Computed values

r²SCAN run on Ru4Nb5Hf3 in I4/mmm, no. 139, under uniaxial strain of +2% in the [001] direction, other dimensions fixed finished: min. optical phonon freq. at Γ (imag. as negative) = 75.83 cm⁻¹
SevenNet-0 (machine-learned potential) run on NiCoNbSi2 in F222, no. 22 (remark: doubtful: it relaxed to a cell whose proportions differ from the given one's by over 8%) finished: V/N = 13.0 Å3/atom
WC run on Ru2Ti in Fd-3m, no. 227, constrained to the TiCo2 lattice finished: theoretical VBM–CBM gap = 0.00 eV
MACE-MPA-0 (machine-learned potential) run on AuSrBaAs in F-43m, no. 216 finished: V/N = 30.7 Å3/atom
GGA-PBEsol run on Cd2MgBa3O6 in C2, no. 5 finished: bulk elastic modulus = 74 GPa
PBEsol+DMFT run on Ir3Cr in Pm-3m, no. 221, +0.75% (110) biaxial strain finished: maximum long-time d-shell magnetic moment in the paramagnetic phase = 1.117 μB, maximum instantaneous local moment of a d shell = 2.322 μB, quasiparticle mass renormalization = 1.805
HSE run on InTi in P4/mmm, no. 123, constrained to the MnIn lattice finished: min. optical phonon freq. at Γ (imag. as negative) = 157.4 cm⁻¹
r²SCAN run on SnAuPr in P6_3mc, no. 186 finished: V/N = 25.9 Å3/atom
PET-MAD-S 1.6 (machine-learned potential) run on NbGa in Cmmm (remark: doubtful: it relaxed to a cell whose proportions differ from the given one's by over 8%) finished: ΔEf = -0.30 eV/atom
PET-MAD-S 1.6+D3(BJ) (machine-learned potential) run on BiInK2I6 in R-3, no. 148 finished: V/N = 45.4 Å3/atom
HSE run on rutile SnO2 in P4_2/mnm, no. 136, uniaxially strained by -2% along [001] finished: theoretical VBM–CBM gap = 3.05 eV [measured: unstrained SnO2 (rutile, P42/mnm): band gap = 3.8 eV (powder, UV-vis-NIR diffuse reflectance)]
optB88-vdW run on In5P2As3 in R3m, no. 160 finished: V/N = 28.6 Å3/atom